Calculated properties

We ran rev-vdW-DF2 on neutral Nb_Al in Al2Ru4NbTi in No. 166 (32-atom cell, from the pure elements) (remark: doubtful: it includes the strain energy of another functional's geometry) and found that its formation energy E_f is 0.61 eV.
We ran MACE-MPA-0 (machine-learned potential) on IrTiO4 in No. 65 and found that its K_0 is 207 GPa.
We ran DFT (PBE) on the (11-20) facet of ordered Ga0.5Al0.5P in No. 160 (7.8 Å film) and found that its surface energy per unit area is 0.82 J m-2.
We ran r2SCAN meta-GGA on the (11-20) facet of MoTaCN in No. 187 (9.0 Å film) and found that its mean density of states in a window of roughly ±0.2 eV centred on E_F is 0.484 states/eV per atom.
We ran DFT (PBEsol) on the (0001) facet of ilmenite-type NiMnO3 in No. 148 (13.7 Å film) (remark: not the ground state; doubtful) and found that its work function Φ is 5.06 eV.
We ran DFT (PBEsol) on Pb_Al in alpha-AlLiO2 (under -0.75% of biaxial strain in the (0001) plane ({111} on the underlying cubic axes), 1 in 7) and found that its lattice parameter a is 2.782 Å, its lattice parameter c is 14.64 Å, its ⟨d_NN⟩ (dopant site, 6-fold coordination) is 2.197 Å and its atomic volume change ΔΩ/Ω_0 is 3.001 %.
When ordered W0.5Mo0.5N in No. 107 is calculated with PET-OMat-S (machine-learned potential), the lowest Γ-point phonon frequency excluding acoustic modes (imaginary reported as negative) is 90.91 cm-1.
We ran DFT (PBE) on a (11-20) thin film of ordered InP0.5Sb0.5 (about 8 Å thick (on the ordered crystal's own axes)) and found that its work function Φ is 4.13 eV.
When the (110) facet of thortveitite-type In2Ge2O7 in No. 12 (5.3 Å film) is calculated with DFT (PBE), the E_vac − E_VBM is 7.40 eV.
We ran PBEsol+D3(BJ) on PbSi2C3 in P63mc and found that its computed largest energy gap near the Fermi level is 0.354 eV and its computed gap between the highest occupied and lowest unoccupied levels is 0.354 eV.
We ran r2SCAN meta-GGA on neutral V_Fe in Fe2Se3O9 in No. 176 (28-atom cell) (remark: not the ground state) and found that its mean outward relaxation of the nearest neighbours around the defect is 0.133 Å and its maximum change in position of a host atom is 0.312 Å.
When the (010) facet of W2Nb in No. 69 (11.4 Å film) is calculated with DFT (PBE), the surface energy per unit area is 2.94 J m-2.
We ran optB88-vdW on a (001) thin film of BaCl2 (about 9 Å thick) and found that its computed bandgap is 5.16 eV.
When the (0001) facet of hcp Y in No. 194 (8.4 Å film) is calculated with DFT (PBEsol), the surface energy per unit area is 1.09 J m-2.
When Ni2Pd in No. 164 is calculated with DFT (PBEsol), the K_0 is 210 GPa.
When the (110) facet of NiPtFe2 in No. 47 (4.3 Å film) is calculated with DFT (PBE), the net magnetic moment μ is 1.72 μB/atom.
Experimentally, FeSe (P4/nmm) has a work function of 5.05 eV (on the (001) face, by laser photoemission, on a cleaved crystal). We ran revPBE on a two-dimensional (2D) nanosheet of FeSe in No. 129 (2 layers) (remark: doubtful) and found that its work function Φ is 4.10 eV.
We ran HSE06@PBE on Cs4F2ICl in No. 83 and found that its computed bandgap is 4.21 eV.
When ordered Ge0.5Sn0.25Si0.25O2 in No. 1 is calculated with r2SCAN+D3(BJ), the average electron effective mass is 0.54 m_0.
When ordered W0.75Mo0.25Se0.25S1.25Te0.5 in No. 6 is calculated with DFT (PBE) (remark: doubtful: it includes the strain energy of another functional's geometry), the heat of formation is -0.68 eV/atom.
When a neutral Sn-on-Si antisite (site 1 of 2) in SnSi6Ge7 in R3 (28-atom cell, from the pure elements) is calculated with DFT (PBEsol), the formation energy E_f is 0.22 eV.
We ran LAK on the (11-20) facet of LiAg2Cl2Br in No. 156 (3.8 Å film) and found that its electron affinity χ is 3.41 eV.
When ordered NaTa0.5Nb0.5O3 in No. 146 is calculated with SCAN (remark: doubtful: it includes the strain energy of another functional's geometry), the heat of formation is -2.87 eV/atom.
When Bi2Se3 (R-3m) is measured, the band gap is 0.2 eV (trigonal layered, optical measurement). We ran PBE+D3(BJ) on rhombohedral Bi2Se3 and found that its computed bandgap is 0.16 eV.